HSE06 predicts that rock-salt PbTe (Fm-3m) has a calculated energy gap of 1.13 eV. Measurements on it find a band gap of 0.31 eV (direct).
PBEsol predicts that YCd (Pm-3m) has a calculated energy gap of 0.00 eV.
HSE06 gives antifluorite K<sub>2</sub>Se (Fm-3m) (under 1 GPa) a calculated energy gap of 3.11 eV.
PBEsol+D3 predicts that MgO (Fm-3m) has a calculated energy gap of 4.82 eV. Experimentally, it has a band gap of 7.8 eV (magnesia).
PBE predicts that VMoN<sub>2</sub> (Pmm2) has a calculated energy gap of 0.00 eV.
optB88-vdW predicts that HfWMoC2 (R3m) has a calculated energy gap of 0.00 eV.
GW (G0W0@PBE) gives LiBaF3 (Pm-3m) a calculated energy gap of 9.88 eV. In experiments on it, the optical gap is 10.08 eV (single crystal, VUV absorption edge).
GW (G0W0@LDA) gives zinc-blende AlP (F-43m) (+2% uniaxial deformation along [001], cell otherwise fixed) a calculated energy gap of 2.33 eV. When unstrained AlP (F-43m) is measured, the band gap is 2.5 eV (300 K).
MS2 predicts that LiAlSi (F-43m) has a calculated energy gap of 0.42 eV.
PBE0 predicts that ordered Cd<sub>0.5</sub>Hg<sub>0.5</sub>S (P3m1) has a calculated energy gap of 1.93 eV.
PBE gives Na2HgO2 (I4/mmm) a calculated energy gap of 1.84 eV.
PW91 gives Lu2ZrB6 (R-3m) a calculated energy gap of 0.00 eV.